## lanthanum rhodium germanide (LaRhGe) [Pmmn]
r²SCAN+rVV10 results
energy of formation: -0.97 eV per atom

## NaBaHTe [P-6m2]
r²SCAN+rVV10 results
density: 4.62 g/cm³
energy above competing phases: 42 meV/atom
cohesive energy: 3.21 eV/atom

## Na₃CH₂Cl₃ [Cmme]
DFT-r2SCAN results
net moment: 0.00 μB per atom

## SrNi2As2 [I4/mmm], (101) surface, no spin
DFT-r2SCAN results
surface energy: 0.79 J/m²

## BAs, doped with 10^18 cm⁻³ Be, grown at 900 °C with anion share 1
VASP (PBEsol with hybrid band edges) results
log10 of the holes per cm³: 17.85
acceptor level: 0.0474 eV
log10 of the solubility per cm³: 19.22
supersaturation: -0.574 eV

## Si: the Si(001) surface with 1 B, 2 Cl and 3 Si added, structure c99f9a
Our DFT code (PBEsol) results
energy from the start: -2.55 eV

## rhodium thallium boride (Rh₃TlB₂) [R3m]
r²SCAN+rVV10 results
energy of formation: -0.29 eV per atom

## bismuth triiodide [P-31m]
HSE06+D3 results
volume: 40.3 Å³ per atom
expt.: BiI3 (R-3): volume = 42.23 Å³/atom (diffraction)

## thorium iridium boride (ThIr₃B₂) [P6/mmm], H interstitial
DFT (LDA) results
binding energy of one added H atom: -0.52 eV
volume that one added H atom takes up: 3.3 Å³
change of the cell's net moment with one H atom added: 0.00 μB

## cesium lithium fluoride (Cs₄Li₃F₇) [C2]
DD-r²SCANH with spin-orbit coupling results
calculated band gap: 10.20 eV

## IrInSn intermetallic [Fddd]
DFT-r2SCAN results
energy of formation: -0.21 eV per atom

## yttrium protactinium oxide (YPaO₄) [P4/mmm]
DFT-r2SCAN results
energy of formation: -4.02 eV per atom

## rock-salt CaO [Fm-3m]
PBE0 results
calculated least direct gap: 6.48 eV
density: 3.37 g/cm³
expt.: smallest direct gap = 6.88 eV (NaCl type, single crystal, 2 K, direct gap at X point), density = 3.35 g/cm³ (halite, calculated from molar volume)

## crystal of germanium grown at 900 °C with gallium impurities at a density of 10^20.22 cm⁻³
HSE (25% exact exchange in Si, 33% in Ge) defect energies with mass action results
log10 of the holes per cm³: 20.22
log10 of the solubility per cm³: 20.72
supersaturation: -0.381 eV

## ScCu4Al6Si2 [Immm]
DFT-r2SCAN results
volume: 14.4 Å³ per atom

## zinc thorium nitride (ZnThN₂) [P3m1]
DFT-r2SCAN results
net moment: 0.00 μB per atom